Computed values

CaPdAs in P63/mmc was studied in r²SCAN, where its V/N equals 21.3 Å3/atom.
Within r2SCAN+rVV10, IrTeCl in Pmmn is found to have a V/N of 23.5 Å3/atom.
Within r2SCAN+rVV10, Sm3Mg2N5S2 in P4/nmm is found to have a V/N of 17.1 Å3/atom.
Within r²SCAN, YTa3Ru2 in P4/mmm is found to have a V/N of 17.7 Å3/atom.
MnO in P6_3/mmc was studied in r²SCAN, where its V/N equals 10.8 Å3/atom. Experimentally, MnO (Fm-3m) has a volume of 10.96 Å³/atom (diffraction).
Mg5CdSb4 in P3m1 was studied in HSE06, where its V/N equals 26.2 Å3/atom.
Within r²SCAN, CuRu2O6 in P4_2/mnm is found to have a V/N of 10.3 Å3/atom.
Ra2SeBr2 in Pnma was studied in r2SCAN+rVV10, where its V/N equals 38.1 Å3/atom.
KMnOF3 in Pmmm was studied in r2SCAN+U, where its V/N equals 13.7 Å3/atom.
α-UO3 in P-3m1 was studied in r2SCAN+U, where its V/N equals 12.8 Å3/atom. In experiments on UO3 (Pm-3m), the volume is 17.82 Å³/atom (diffraction).
Within r2SCAN+D4, I3Cl in P-1 is found to have a V/N of 39.7 Å3/atom.
Within r²SCAN, BaMnRuP2 in P4/mmm is found to have a V/N of 20.6 Å3/atom.